crystal & symmetry & case & experimental value & functional & remark & result \\
\hline
orthorhombic lead selenide (PbSe) & Cmcm, no. 63 & on the lattice of PbS & unstrained PbSe (phase not stated): band gap = 0.27 eV (300 K, direct, at L point) & rev-vdW-DF2 & doubtful & computed bandgap energy 0.46 eV \\
trigonal magnesium zinc oxide (MgZn2O3) & P-3m1, no. 164 & - & - & rigid-ion Morse (force field) & - & total energy with respect to the C2/m configuration with 50% unlike-atom pairs -0.743 meV atom⁻¹ \\
rhombohedral magnesium zirconium nitride (MgZrN2) & R-3m, no. 166 & - & - & PBEsol & - & V/N 11.3 Å³ per atom \\
monoclinic GeSi2N4 & Pm, no. 6 & - & - & PBE & - & hole effective mass (harmonic mean over directions) 1.108 m_0 \\
orthorhombic Al4PAs3 & Pmm2, no. 25 & +2% biaxial strain in the (001) plane & - & PBEsol & - & distance from As to its farthest first-shell neighbor 2.483 Å; out-of-plane strain normal to (001) -2.095 % \\
orthorhombic PbGeSi4 & Imm2, no. 44 & - & - & PBE & doubtful: it includes the strain energy of another functional's geometry & enthalpy of formation 0.22 eV/atom \\
orthorhombic intermetallic Fe3CoPdNi & Amm2, no. 38 & - & - & PBE & - & density of states within about 0.2 eV of the Fermi energy 0.869 states/eV per atom; spin polarization P close to the Fermi level -66.04 %; largest local magnetic moment (spin contribution) 2.852 μ_B \\
monoclinic TiGeN2O & Cc, no. 9 & +1.5% shear strain between [001] and [100] & - & r2SCAN & - & computed bandgap energy 2.96 eV \\
orthorhombic TiSnSi2O8 & Imm2, no. 44 & - & - & PBE & - & computed bandgap energy 1.80 eV \\
orthorhombic SiZrO4 & Cmmm, no. 65 & at 3 GPa & SiZrO4 (I41/amd) at ambient pressure: band gap = 7.1 eV (estimate from synchrotron-excited luminescence spectra) & PBE0@PBE & - & computed bandgap energy 4.22 eV \\
tetragonal sodium lanthanum ruthenium oxide (NaLaRu2O6) & P4/mmm, no. 123 & - & - & optB88-vdW & - & density of states within about 0.2 eV of the Fermi energy 0.692 states/eV per atom; spin polarization P close to the Fermi level 8.81 %; largest local magnetic moment (spin contribution) 0.238 μ_B \\
rhombohedral Al6N5As & R32, no. 155 & - & - & rVV10 & - & CBM effective mass 0.15 m_0 \\
monoclinic niobium platinum selenide (NbPtSe4) & P2/m, no. 10 & at 4 GPa & - & LDA & - & density of states within about 0.2 eV of the Fermi energy 0.661 states/eV per atom \\
orthorhombic Cd3TeS2 & Cmc21, no. 36 & +3.6% uniaxial strain along [100] & - & HSE06@PBE & - & computed bandgap energy 1.67 eV \\
cubic iridium telluride (IrTe2) & Pa-3, no. 205 & - & IrTe2 (C2): volume = 23.77 Å³/atom (100 K, diffraction) & PET-MAD-S 1.6 (machine-learned potential) & - & V/N 23.2 Å³ per atom \\
tetragonal YCd4SbO4 & P4/mmm, no. 123 & - & - & SevenNet-l3i5 (machine-learned potential) & without LO-TO splitting & highest Γ-point phonon frequency 420 cm⁻¹ \\
orthorhombic tungsten aluminum boride (WAl2B2) & Imm2, no. 44 & on the lattice of CrAl2B2 & - & LDA & doubtful & density of states within about 0.2 eV of the Fermi energy 0.089 states/eV per atom \\
In2TeSe & P4/mmm & - & - & PET-MAD-S 1.6 (machine-learned potential) & - & V/N 26.0 Å³ per atom \\
Ga2Al2P3As & R3m & - & - & PBE & - & polycrystalline shear modulus in the Voigt-Reuss-Hill approximation 46.73 GPa; VRH-averaged elastic modulus E 116.3 GPa; elastic stiffness constant C11 146.6 GPa; elastic stiffness constant C12 45.14 GPa; elastic stiffness constant C13 35.87 GPa \\
Cs2GeCl3I3 & R3m & -0.75% uniaxial strain along [0001] & - & PBEsol & - & energy relative to the unstrained structure 0.236 meV atom⁻¹; uniaxial stress (tension positive) -0.129 GPa \\
trigonal Cu2FeSSe2 & P3m1, no. 156 & - & - & PET-OMat-S (machine-learned potential) & - & enthalpy of formation -0.11 eV/atom \\
tetragonal Pb2FeGe2O7 & P-421m, no. 113 & - & - & PBE+U & - & enthalpy of formation -1.85 eV/atom \\
B2 HfCo & - & - & volume = 15.84 Å³/atom (diffraction) & PBE & not the ground state & V/N 15.9 Å³ per atom \\
Au3Cu3Sn2 & P-6m2 & +2% biaxial strain in the (0001) plane & - & PBE & - & density of states within about 0.2 eV of the Fermi energy 0.288 states/eV per atom; ⟨σ∥⟩ (tension positive) 1.246 GPa \\
LaLuSc2O6 & I-42m & - & - & LDA & doubtful: it includes the strain energy of another functional's geometry & enthalpy of formation -3.78 eV/atom \\
trigonal Ga4TeSeS2 & P3m1, no. 156 & +1% uniaxial strain along [1-100] & - & optB88-vdW & - & V/N 25.5 Å³ per atom \\
monoclinic titanium copper oxide (TiCu3O4) & P2/m, no. 10 & at 4.5 GPa & - & HSE06 & - & net magnetic moment μ 0.12 μB/atom \\
NiCu & Amm2 & - & - & MEAM (force field) & - & V/N 11.4 Å³ per atom \\
Ti2NbVN4 & C2/m & +2.4% biaxial strain in the (001) plane & - & PBEsol & - & V/N 9.7 Å³ per atom \\
EuNi4P2 & P42/mnm & - & - & PBE+U & - & largest local magnetic moment (spin contribution) 6.620 μ_B \\
InAl2PAs2 & I-4m2 & at 0.5 GPa & - & PBEsol & - & lowest zone-center optical phonon frequency (negative if imaginary) 61.49 cm⁻¹ \\
rhombohedral LiHP2O6 & R32, no. 155 & - & - & rSCAN & - & computed bandgap energy 3.85 eV \\